DFT results

## AgBi2S3Cl in P2_1/m
DFT-PBEsol results
minimum distance from Bi to its nearest neighbors: 2.601 Å
largest Bi–ligand distance in the first coordination shell: 3.219 Å

## Cd3Hg2Se4Te in R3m
BEEF-vdW results
cell volume per atom: 32.4 Å³ per atom

## Zr2VCo2Cu in P1
DFT-PBEsol results
electronic DOS in a window of about ±0.4 eV centered on the Fermi energy: 1.100 states/eV per atom
total energy with respect to the C2/m-ordered phase: -4.163 meV/atom

## Sr2PdLiAs2 in Amm2
MACE-MPA-0 (machine-learned potential) results
cell volume per atom: 23.9 Å³ per atom

## NbMo3 in Immm
HSE03 results
electronic DOS in a window of about ±0.2 eV centered on the Fermi energy: 0.411 states/eV per atom

## Zr5IrIn4 in P4/mmm
PET-OMat-S (machine-learned potential) results
heat of formation: -0.42 eV atom⁻¹

## BaMgIn3 in I-4m2, at 2 GPa
DFT-HSE06 results
electronic DOS in a window of about ±0.2 eV centered on the Fermi energy: 0.248 states/eV per atom

## C12H12O4 in C2/m
r2SCAN+D3(BJ) results
lattice parameter a: 12.57 Å
b: 6.217 Å
unit-cell parameter c: 6.121 Å
mass per unit volume: 1.529 g/cc
average nearest-neighbour interatomic distance: 1.150 Å
∠(a, c) of the conventional cell: 90.32 deg
measured: a = 13.58, b = 6.437, c = 5.895 Å (single crystal, 293 K, single-crystal X-ray diffraction, on the paper's own axes)

## LaYAl2O6 in P4/mmm
mBEEF results
cell volume per atom: 10.4 Å³ per atom

## Cu2CdCl4 in I-42m
DFT-HSE06 results
mass per unit volume: 3.648 g/cc
average nearest-neighbour interatomic distance: 2.381 Å
lattice parameter a: 5.505 Å
unit-cell parameter c: 11.46 Å
average nearest-neighbor distance at the 4-coordinate Cd site: 2.500 Å

## PdNiInBi in P4mm
PBEsol+DMFT results
max. long-lived d moment (PM state): 0.066 μB
largest equal-time local magnetic moment of any d shell: 0.962 μB
mass enhancement factor: 1.215

## B2 iron monoaluminide, +1.5% shear strain between [001] and [110]
DFT-PBEsol results
average nearest-neighbour interatomic distance: 2.447 Å
minimum distance from Al to its nearest neighbors: 2.447 Å
largest Al–ligand distance in the first coordination shell: 2.482 Å

## MoVTe4 in P-3m1, +2% biaxial strain in the (0001) plane
rev-vdW-DF2 results
magnetization M: 0.14 μB/atom

## Mn2Fe3Al4 in P-3m1, at 12 GPa
DFT-r2SCAN results
cell volume per atom: 12.0 Å³ per atom

## Ni5Sn in Cmmm, +1% biaxial strain in the (001) plane
DFT-PBEsol results
electronic DOS in a window of about ±0.2 eV centered on the Fermi energy: 1.441 states/eV per atom
energy relative to the unstrained structure: 1.514 meV/atom
average in-plane normal stress (+ tensile, − compressive): 1.880 GPa

## Mg6BiSbN in F-43m, +3% biaxial strain in the (001) plane
DFT-PBEsol results
calculated bandgap: 0.00 eV

## LiNi4Sb2 in R-3m
MACE-MPA-0 (machine-learned potential) results
remark: without LO-TO splitting
highest-frequency Γ mode without LO–TO splitting: 246 cm-1

## HfVSn2S8 in P3m1, +1% biaxial strain in the (0001) plane
r2SCAN+D3(BJ) results
electronic DOS in a window of about ±0.4 eV centered on the Fermi energy: 0.231 states/eV per atom
spin polarization near E_F: 87.32 %
max. atomic spin moment m_s: 1.387 μB
energy relative to the unstrained structure: 1.708 meV/atom
average in-plane normal stress (+ tensile, − compressive): 1.324 GPa

## PtPd2NiGe4 in Pm
PET-OMat-S (machine-learned potential) results
cell volume per atom: 16.0 Å³ per atom

## Al2Se3 (aluminum selenide) in Pna2_1, at 1.5 GPa
DFT-r2SCAN results
largest Se–ligand distance in the first coordination shell: 2.757 Å
volume strain ε_V: -3.648 %

## Sn2ZnO2Cl2 in C2/m
DFT (LDA) results
hole conductivity effective mass (directional harmonic mean): 0.871 m_e

## VRh in Pmma
DFT-HSE06 results
electronic DOS in a window of about ±0.2 eV centered on the Fermi energy: 0.905 states/eV per atom
mean Fermi speed: 3.813 10⁵ m/s

## K3VTe4 in I-43m
GW (G0W0@r2SCAN) results
calculated min. direct gap: 1.953 eV

## hexagonal Pd2Ge in P-62m
WC results
electronic DOS in a window of about ±0.2 eV centered on the Fermi energy: 0.251 states/eV per atom